Calculated properties

Crystal, Symmetry, Case, Theory, Result, lab value
Nb8V, I4/mmm, "neutral Nb vacancy (8-fold site), 27-atom cell", HSEsol, N(E) within ~0.4 eV of EF 1.107 states/eV per atom, -
V-Mn-Co compound V6MnCo, P4/mmm, -, r²SCAN+rVV10, N(E) within ~0.4 eV of EF 0.815 states/eV per atom, -
Nb-Sn compound NbSn2, I4/mcm, -, r²SCAN, N(E) within ~0.4 eV of EF 0.554 states/eV per atom, -
Ti3Sn, Pm-3m, -, rVV10, N(E) within ~0.4 eV of EF 1.528 states/eV per atom, -
titanium aluminum carbide Ti3AlC, R-3m, "substitutional Cd impurity at the Ti site (Cd_{Ti}), 1 of 21 replaced", r²SCAN+SOC, N(E) within ~0.4 eV of EF 0.639 states/eV per atom, -
A15 Mo3Ir, -, "substitutional Ga impurity at the Mo site (Ga_{Mo}), 1 of 24 replaced", r²SCAN, N(E) within ~0.4 eV of EF 0.951 states/eV per atom, -
Sc2TiNbGe2, P-4m2, -, PBEsol, N(E) within ~0.4 eV of EF 0.781 states/eV per atom, -
Ti2AlC MAX phase, -, "substitutional Cl impurity at the C site (Cl_{C}), 1 of 8 replaced", r²SCAN, N(E) within ~0.4 eV of EF 0.431 states/eV per atom, -
tantalum molybdenum selenide TaMo3Se8, Pm, "substitutional Bi impurity at the Mo site (Bi_{Mo}) (site 3 of 3), 1 of 6 replaced", r²SCAN, N(E) within ~0.4 eV of EF 0.360 states/eV per atom, -
Mn-Ga compound MnGa4, R-3m, -, PBEsol, N(E) within ~0.4 eV of EF 0.393 states/eV per atom; highest spin magnetic moment among all atomic sites 1.055 Bohr magnetons, "MnGa4 (cubic PtHg4 type, Im-3m): ordered moment = 0.8 μB (for Mn, 1.5 K, neutron powder diffraction)"
Fe13Ga9, C2/m, "neutral H interstitial, 44-atom cell", PBEsol, N(E) within ~0.4 eV of EF 0.763 states/eV per atom; spin polarisation in the vicinity of the Fermi level -40.81 %; total spin magnetic moment of the cell 51.02 Bohr magnetons; highest spin magnetic moment among all atomic sites 2.179 Bohr magnetons, -
Ir-Pt-Ni compound Ir3Pt2Ni, P-1, -, r²SCAN+rVV10, N(E) within ~0.4 eV of EF 1.240 states/eV per atom, -